{"formula": "MnZrO3", "sg": "R3c", "case": "+0.75% biaxial strain in the (0001) plane", "xc": "MS2", "calculated minimum direct band gap [eV]": 2.590}
{"formula": "monoclinic AlNF", "sg": "C2/m", "xc": "r²SCAN+rVV10", "calculated minimum direct band gap [eV]": 0.337}
{"formula": "orthorhombic Ba₂LaAcO₄Br₂", "sg": "Amm2", "case": "on the lattice of Ba2LaAcO4I2", "xc": "B3LYP", "calculated minimum direct band gap [eV]": 4.691, "median photon energy hν for optical transitions [eV]": 9.617}
{"formula": "orthorhombic HfSiC₂", "sg": "Pmc2₁", "xc": "MS1", "calculated minimum direct band gap [eV]": 0.661}
{"formula": "monoclinic CaTiAs₂O₈", "sg": "C2/m", "xc": "r2SCAN", "calculated minimum direct band gap [eV]": 2.483}
{"formula": "CSe2", "sg": "P42/mnm", "xc": "HISS", "calculated minimum direct band gap [eV]": 3.519}
{"formula": "2H-ScCuO2", "sg": "P63/mmc", "case": "+1.5% shear strain between [11-20] and [1-100]", "xc": "PBEsol", "calculated minimum direct band gap [eV]": 2.297, "expt.": "unstrained ScCuO2 (3-layer polytype, R-3m): optical gap 3.88 eV (powder, UV-vis absorption spectra)"}
{"formula": "tetragonal Pb₃GeS₂SeTe", "sg": "I4mm", "xc": "HSE06", "calculated minimum direct band gap [eV]": 0.529}
{"formula": "tetragonal InAl₄PSb₄", "sg": "I-4", "case": "at 1.5 GPa", "xc": "HSE06", "calculated minimum direct band gap [eV]": 2.073}
{"formula": "tetragonal CTe₂", "sg": "P4₂/mnm", "xc": "DD-RSH-CAM", "calculated minimum direct band gap [eV]": 2.428}
{"formula": "monoclinic Mg₂PbZnS₄", "sg": "Pm", "xc": "DD-r²SCANH", "calculated minimum direct band gap [eV]": 3.156, "median photon energy hν for optical transitions [eV]": 6.780}
{"formula": "monoclinic Pb₂Sn₆Se₇S", "sg": "Cm", "case": "+2% biaxial strain in the (010) plane", "xc": "PBEsol0", "calculated minimum direct band gap [eV]": 1.587}
{"formula": "tetragonal Mg₃Hg₂Se₅", "sg": "I-4m2", "case": "+1.5% biaxial strain in the (001) plane, other dimensions held", "xc": "MS1", "calculated minimum direct band gap [eV]": 0.821}
{"formula": "stannite Cu₂HgSnSe₄", "xc": "HSE06", "calculated minimum direct band gap [eV]": 0.309, "expt.": "band gap 0.17 eV (tetragonal)"}
{"formula": "monoclinic C₇H₅IO₂", "sg": "P2₁", "xc": "r²SCAN+rVV10+SOC", "calculated minimum direct band gap [eV]": 2.406}
{"formula": "InGaAl4Se6", "sg": "Cm", "case": "+1.12% shear strain between [010] and [001]", "xc": "LDA", "calculated minimum direct band gap [eV]": 1.574}
{"formula": "C8H6Cl4", "sg": "P-1", "xc": "PBE0", "calculated minimum direct band gap [eV]": 5.084}
{"formula": "Zr27O49", "sg": "P3m1", "case": "+1.6% biaxial strain in the (11-20) plane", "xc": "HSE06", "calculated minimum direct band gap [eV]": 0.664}
{"formula": "orthorhombic CAuClSe", "sg": "Cmcm", "case": "-1.5% biaxial strain in the (010) plane, other dimensions held", "xc": "r²SCAN+rVV10", "calculated minimum direct band gap [eV]": 2.227}
{"formula": "monoclinic Ir₂P₃N", "sg": "P2₁", "xc": "HSE03", "calculated minimum direct band gap [eV]": 1.128}
{"formula": "RbAlS2", "sg": "Immm", "xc": "r²SCAN0", "calculated minimum direct band gap [eV]": 5.032, "median photon energy hν for optical transitions [eV]": 9.258}
{"formula": "triclinic C₃₀H₃₂N₂O₂", "sg": "P-1", "case": "at 3 GPa", "xc": "non-SCC DFTB+LJ (tight binding)", "calculated minimum direct band gap [eV]": 1.184}
{"formula": "tetragonal SiSn", "sg": "I-4", "case": "+1.6% biaxial strain in the (001) plane, other dimensions held", "xc": "r2SCAN", "calculated minimum direct band gap [eV]": 0.858}
{"formula": "rhombohedral CdAl₄P₄Te", "sg": "R3m", "case": "on the lattice of CdAl4P4Se", "xc": "HSE06", "calculated minimum direct band gap [eV]": 1.716}